First-principles data

With HSE06, we obtain for SrMgFe<sub>4</sub>O<sub>8</sub> (P6<sub>3</sub>/mcm, No. 193) a theoretical E<sub>g</sub>^dir of 4.73 eV and a density of 4.45 g/cm3. Calculations on NiFe<sub>2</sub>O<sub>4</sub> (Imma, No. 74) with r²SCAN+U yield a theoretical E<sub>g</sub>^dir of 1.62 eV. Calculations on K<sub>2</sub>I<sub>3</sub>Cl (R-3m, No. 166) with HSE06 yield a theoretical E<sub>g</sub>^dir of 2.31 eV and a theoretical band gap with SOC of 1.99 eV. With HSE06, we obtain for SrMnFe<sub>3</sub>O<sub>7</sub> (C2, No. 5) a theoretical E<sub>g</sub>^dir of 2.98 eV and a density of 4.56 g/cm3. With r²SCAN+U, we obtain for CoF3 (Cmmm) a theoretical E<sub>g</sub>^dir of 2.08 eV. Calculations on MgBe<sub>2</sub>P<sub>2</sub> (P-3m1, No. 164) with SCAN yield a theoretical E<sub>g</sub>^dir of 3.13 eV. Calculations on AlSnNbO6 (P321) (no spin) with r²SCAN+U+rVV10 yield a theoretical E<sub>g</sub>^dir of 3.19 eV. Calculations on SbSe2 (C2/m) with r²SCAN+rVV10 yield a theoretical E<sub>g</sub>^dir of 0.92 eV. Calculations on Bi<sub>3</sub>O<sub>2</sub>S<sub>2</sub>Cl (I4mm, No. 107) with HSE06 yield a theoretical E<sub>g</sub>^dir of 1.25 eV. Calculations on Ca<sub>2</sub>CuTaO<sub>6</sub> (P2<sub>1</sub>/c, No. 14) with HSE06 yield a theoretical E<sub>g</sub>^dir of 2.46 eV. As measured, SiO2 (Fd-3m) has a density of 2.194 g/cm³ (β-cristobalite, X-ray density). As measured, SiO2 (P42/mnm) has an optical gap of 8.75 eV (single crystal, 290 K, optical absorption threshold). Calculations on SiO2 (Fd-3m) with HSE06 yield a theoretical E<sub>g</sub>^dir of 7.17 eV, a density of 1.97 g/cm3 and a decomposition energy ΔE<sub>d</sub> (compound minus competing phases) of 12 meV per atom. With HSE06, we obtain for Ba3Mn2As2Te2 (R-3m) a theoretical E<sub>g</sub>^dir of 1.85 eV, a theoretical band gap with SOC of 1.27 eV, a density of 5.14 g/cm3 and a decomposition energy ΔE<sub>d</sub> (compound minus competing phases) of 77 meV per atom. Calculations on Li<sub>3</sub>CoH<sub>6</sub> (C2/m, No. 12) with HSE06 yield a theoretical E<sub>g</sub>^dir of 4.95 eV. With r²SCAN+rVV10, we obtain for GaP<sub>3</sub>N<sub>6</sub> (Pna2<sub>1</sub>, No. 33) a theoretical E<sub>g</sub>^dir of 4.30 eV. Calculations on Ra<sub>6</sub>Bi<sub>2</sub>O<sub>11</sub> (P1, No. 1) with HSE06 yield a theoretical E<sub>g</sub>^dir of 2.91 eV. With HSE06, we obtain for Ba<sub>3</sub>(BO<sub>3</sub>)Br<sub>3</sub> (P-1, No. 2) a theoretical E<sub>g</sub>^dir of 5.55 eV.